Calculations on SnH3BrClF [Pnma] with r²SCAN+D3(BJ) yield a harmonic average of the effective mass of holes over crystal directions of 3.075 mₑ.

With DFT (PBEsol), we obtain for Ag2CaS2 [P-3m1] (at 20 GPa) a harmonic average of the effective mass of holes over crystal directions of 0.390 mₑ and a median of the optical transition energies of 5.146 eV.

With r2SCAN meta-GGA, we obtain for ZnPbHg6Se8 [Pm] a ΔHf of -0.31 eV per atom.

Calculations on Ag2InS2Se [Cc] (+2% biaxial strain in the (001) plane) with r2SCAN meta-GGA yield a volume of 25.4 Å³ per atom.

In the lab, Sr2CoO3Cl (P4/nmm) shows an ordered moment of 2.82 μB (for Co, at 3 K, by neutron diffraction, on a powder). Calculations on Sr2CoO3Cl [P4/nmm] (spins alternating (100) planes) with r²SCAN+rVV10 (remark: doubtful: the run may have ended in a false, metastable or unconverged electronic or spin state) yield a near-Fermi-level density of states (DOS, window half-width ≈ 0.4 eV) of 0.444 states/eV per atom and a maximum site-projected spin moment of 2.513 μB.

Calculations on GeNb2Se2 [R-3m] with r2SCAN meta-GGA yield a near-Fermi-level density of states (DOS, window half-width ≈ 0.2 eV) of 0.492 states/eV per atom.

Calculations on BaCo2H6 [P6/mmm] with r2SCAN meta-GGA yield a magnetic moment per atom of 0.30 μ_B/atom.

Calculations on Al6CuNiPt2 [P3m1] with r2SCAN meta-GGA yield a ΔHf of -0.76 eV per atom.

Calculations on O8Si2SnZr [I-4] (+1.5% biaxial strain in the (001) plane) with rigid-ion Morse (force field) yield a volume of 10.1 Å³ per atom.

With CAM-B3LYP, we obtain for C3H3N7O3 [P-1] (+1.6% biaxial strain in the (100) plane, other dimensions held) a calculated direct gap Eg,dir of 7.541 eV.

Calculations on Bi5S5Si [C2/m] with DFT-LDA yield a near-Fermi-level density of states (DOS, window half-width ≈ 0.4 eV) of 0.353 states/eV per atom.

With PET-OMat-S (machine-learned potential), we obtain for Se3Sn2Te3Zn4 [C2/m] a volume of 27.8 Å³ per atom.